compound; space group; case; functional; remark; result; experimental value
Sc2InAlO6; R3; -; MACE-MPA-0+D3(BJ) (machine-learned potential); -; "elastic stiffness constant C44 88.99 GPa; ν (Hill average) 0.294; isotropic aggregate VP 7.787 km/s; polycrystalline transverse sound velocity 4.207 km/s; Debye temperature from elastic constants 625.8 K"; -
ordered AlP0.25As0.75; Cc; -; DFT-PBE; -; volume 22.8 A^3/atom; -
nickel; -; FM ordering; WC; -; "electronic DOS in a window of about ±0.4 eV centered on the Fermi energy 1.501 states/eV per atom; spin polarisation in the vicinity of the Fermi level -66.96 %; maximum spin magnetic moment on a single atom 0.618 Bohr magnetons"; Ni (fcc, Fm-3m): ordered moment = 0.6 μB (for Ni, 0 K, neutron diffraction)
R8 germanium; -; -; DFT-PBE; doubtful; electronic DOS in a window of about ±0.2 eV centered on the Fermi energy 0.114 states/eV per atom; -
SrZrPt4; F-43m; +1.5% biaxial strain parallel to (110), zero out-of-plane strain; DFT-PBEsol; -; "mean nearest-neighbor separation 2.822 angstrom; distance from platinum to the closest atom in its first coordination shell 2.681 angstrom; first-shell Pt bond distance (max.) 2.728 angstrom"; -
ilmenite nickel(II) titanate; -; -1.2% biaxial strain parallel to (0001); rigid-ion Morse (force field); -; volume 10.2 A^3/atom; unstrained NiTiO3 (R-3): volume = 10.11 Å³/atom (diffraction)
LiAgSbNbO6; R3; -; DFT-PBE; -; CBM effective mass 0.64 m0; -
MoAl5; P6322; +2% [0001] uniaxial strain; TPSS; -; "electronic DOS in a window of about ±0.4 eV centered on the Fermi energy 0.206 states/eV per atom; strain energy Es 4.896 meV atom⁻¹; uniaxial stress (+ tensile, − compressive) 5.090 GPa"; -
AgCuAl2; Pmm2; -; LAK; -; "electronic DOS in a window of about ±0.2 eV centered on the Fermi energy 0.217 states/eV per atom; ⟨vF⟩ 8.862 10⁵ m/s"; -
lithium scandate; R-3m; -; SevenNet-l3i5 (machine-learned potential); -; bulk modulus K 115 GPa; -
Ba2SnO4; Pnma; -; DFT-PBEsol; -; "mass density 5.843 g cm⁻³; mean nearest-neighbor separation 2.117 angstrom; lattice constant a 7.723 angstrom; length of lattice vector b 6.174 angstrom; c-axis length 10.90 angstrom; ⟨d⟩ from the Sn site to its 4 NNs 1.960 angstrom"; Ba2SnO4 (I4/mmm): density = 6.4 g/cm³ (nanostructure, experimental, nanocrystalline powder, hydrostatic in toluene)
ordered In0.5Ga0.5S; -; isolated sheet; DFT-PBEsol; doubtful; E_vac − E_VBM 6.25 eV; -
TaNbO5; P21/m; +2.4% [010] uniaxial strain; DFT-PBE; -; "lattice constant a 3.857 angstrom; length of lattice vector b 7.949 angstrom; c-axis length 6.849 angstrom; mass density 5.832 g cm⁻³; mean nearest-neighbor separation 1.951 angstrom; distance from oxygen to the closest atom in its first coordination shell 1.887 angstrom"; -
3R-niobium diselenide; R3m; -3% biaxial strain parallel to (0001); PBE+D3(BJ); -; volume 19.8 A^3/atom; unstrained NbSe2 (R3m): volume = 21.62 Å³/atom (diffraction)
RuW7; Im-3m; -; DFT-PBEsol; -; "lattice constant a 6.277 angstrom; mass density 18.64 g cm⁻³; mean nearest-neighbor separation 2.718 angstrom; distance from tungsten to the closest atom in its first coordination shell 2.718 angstrom; first-shell W bond distance (max.) 2.718 angstrom"; -
tin(IV) selenide; -; isolated sheet; DFT (LDA); -; calculated energy band gap 0.66 eV; -
Mo2TiS5Se; P3m1; -; DFT (LDA); -; electronic DOS in a window of about ±0.2 eV centered on the Fermi energy 0.207 states/eV per atom; -
ordered Mg0.5Cd0.25Zn0.25O; P4/mmm; pressure: 6 GPa; DFT-PBE; -; calculated direct band gap 2.232 eV; -
zinc-blende CdS; F-43m; +1.5% uniaxial strain along [111], other dimensions held; revPBE+D3; -; lowest zone-center optical phonon frequency (negative if imaginary) 240.0 1/cm; -
Li2HfO3; C2/m; +1% biaxial strain in the (001) plane; PET-OMAD-S (machine-learned potential); -; "strain energy Es 2.103 meV atom⁻¹; mean biaxial stress (tension positive) 3.137 GPa"; -
SnAs2S4; Pnma; -; PET-MAD-S 1.6 (machine-learned potential); -; lowest zone-center optical phonon frequency (negative if imaginary) 13.90 1/cm; -
NbMo2ReS8; -; isolated sheet, in-plane εxx = εyy = +3%; DFT-PBE; -; E_vac − E_VBM 5.39 eV; -
CsTlBr3; Pm-3m; +3% [110] uniaxial strain; DFT (LDA); -; calculated energy band gap 0.00 eV; -
Si2CN4; Aea2; +2.4% biaxial strain parallel to (001), zero out-of-plane strain; GFN1-xTB (tight binding); -; "strain energy Es 19.10 meV atom⁻¹; mean biaxial stress (tension positive) 8.506 GPa"; -
ordered TaAs0.5P0.5; Imm2; -3% biaxial strain parallel to (001); MACE-MPA-0 (machine-learned potential); -; "strain energy Es 37.49 meV atom⁻¹; mean biaxial stress (tension positive) -12.21 GPa"; -
ordered In0.5GaAl0.5O3; R3; -; DFT-PBE; -; CBM effective mass 0.23 m0; -
LuYAl2O6; R32; -; DFT (r2SCAN); -; CBM effective mass 1.22 m0; -
ordered PdGe0.5Si0.5; Pmn21; -2% biaxial strain parallel to (100); DFT-PBEsol; -; volume 15.1 A^3/atom; -
CaCNSb; R3m; -; HSE06@PBE; -; calculated direct band gap 1.373 eV; -
Sc2InGaO6; R3; R3 order with 100% unlike pairs; DFT-PBEsol; -; calculated energy band gap 2.93 eV; -
bismuth(III) selenide; Pnma; -0.8% biaxial strain parallel to (010); GFN1-xTB (tight binding); -; volume 25.0 A^3/atom; unstrained Bi2Se3 (Pnma): volume = 28.11 Å³/atom (diffraction)
rock-salt tantalum monocarbide; Fm-3m; -; WC; -; calculated energy band gap 0.00 eV; -